{"formula": "Mg3In2Si3O12", "sg": "#14", "xc": "r2SCAN", "shear modulus of elasticity [GPa]": 66, "tensile modulus [GPa]": 166}
{"formula": "ZrHgCd", "sg": "Pnma", "xc": "r2SCAN", "volume per atom [Å3/atom]": 21.2}
{"formula": "(100) Zn24S23 surface", "sg": "#6", "xc": "r2SCAN", "surface formation energy [J m⁻²]": 0.54}
{"formula": "MgCr2N3", "sg": "#164", "xc": "r2SCAN", "maximum atomic magnetic moment μ_max [μ_B]": 2.04, "μ_0M [T]": 0.00, "unsigned degree of spin polarisation at E_F [%]": 0.00, "min(E_non-FM) − E_FM [meV per magnetic atom]": -46}
{"formula": "NiRu3", "sg": "P63/mmc", "case": "(20-21) surface, no spin", "xc": "r2SCAN", "surface formation energy [J m⁻²]": 2.78}
{"formula": "Ti5Mo2Zn2C6", "sg": "#160", "xc": "r2SCAN", "volume per atom [Å3/atom]": 11.3}
{"formula": "LuAsO4", "sg": "I41/a", "case": "ion: H, by: interstitial, directions: 3", "xc": "a learned potential (on structures that it relaxed and DFT didn't)", "MLIP hydrogen interstitial migration energy for three-dimensional diffusion [eV]": 0.58}
{"formula": "(011) Li2PaBr6 surface", "sg": "#58", "case": "slab: large", "xc": "the study of adsorption in HSE06 (starting from r2SCAN+rVV10's structures)", "adsorption energy E_ads of CO calculated with the HSE06 hybrid functional [eV]": -0.17}
{"formula": "(100) TlCd3O(OH)4F3 surface", "sg": "#4", "xc": "r2SCAN+rVV10", "remark": "about 1.0 eV less on a face of like energy", "depth of the valence band maximum below the vacuum level in semilocal DFT [eV]": 7.27, "electron affinity χ from a semilocal functional [eV]": 5.62}
{"formula": "Ta5O11Cl2", "sg": "#38", "xc": "r2SCAN+D4", "exfoliation energy per unit area [meV/Å²]": 8.6, "E_exf (no vdW term) [meV/Å²]": 2.6}
{"formula": "PbSi2O6", "sg": "P-31m", "xc": "PBE0", "volume per atom [Å3/atom]": 9.6}
{"formula": "V5PtZn2", "sg": "P-4m2", "xc": "r2SCAN", "volumetric mass density [g/cm^3]": 8.99, "energy above the convex hull of competing phases [meV/atom]": 110, "atomisation energy per atom [eV atom⁻¹]": 4.20, "density of states at the Fermi energy [per eV per atom]": 0.75}
{"formula": "LiAg24Sr7F48", "sg": "Cmm2", "xc": "HSE06", "enthalpy of formation [eV atom⁻¹]": -1.92}
{"formula": "(0001) Cu2S3 surface", "sg": "#156", "xc": "r2SCAN", "surface formation energy [J m⁻²]": 0.34}
{"formula": "Mo6Hg", "sg": "#129", "xc": "r2SCAN", "net magnetization [μB/atom]": 0.00}
{"formula": "InTe", "sg": "#194", "xc": "HSE06", "calculated minimum direct energy gap [eV]": 1.07, "calculated band gap including spin-orbit coupling [eV]": 0.96, "experiment": "InTe (P63/mmc): band gap = 2.1 eV (film, 1 layer, scanning tunnelling spectroscopy)"}
{"formula": "BaAl2Ge2", "sg": "Pnma", "xc": "r2SCAN+rVV10", "volume per atom [Å3/atom]": 23.9, "experiment": "volume = 23.98 Å³/atom (diffraction)"}
{"formula": "MnCo", "sg": "P4/nmm", "xc": "r2SCAN", "volumetric mass density [g/cm^3]": 7.69, "energy above the convex hull of competing phases [meV/atom]": 63, "atomisation energy per atom [eV atom⁻¹]": 4.10, "density of states at the Fermi energy [per eV per atom]": 0.48}
{"formula": "CsSr5N10", "sg": "#123", "xc": "PBEsol", "volumetric mass density [g/cm^3]": 4.28, "energy above the convex hull of competing phases [meV/atom]": 44, "density of states at the Fermi energy [per eV per atom]": 0.55}
{"formula": "(01-18) YZr3N4 surface", "sg": "#166", "xc": "r2SCAN", "WF [eV]": 1.91}
{"formula": "LaTeF", "sg": "P63/mmc", "xc": "HSE06", "calculated E_g [eV]": 1.62}
{"formula": "Zr3Nb2Ga3B", "sg": "#193", "xc": "r2SCAN", "net magnetization [μB/atom]": 0.00}
{"formula": "ordered Mg0.5Zn0.5O", "sg": "#33", "xc": "r2SCAN", "volume per atom [Å3/atom]": 11.9}
{"formula": "Bi4Ge5O14(BO3)F", "sg": "#6", "xc": "r2SCANh", "volume per atom [Å3/atom]": 14.6}